As measured, BaTiO3 (Pm-3m) has a volume of 12.87 Å³/atom (diffraction). According to LDA, cubic BaTiO3 (Pm-3m) has a volume of 12.3 Å3/atom.
According to r²SCAN, LuTaO4 (Immm) has an enthalpy of formation of -3.47 eV/atom.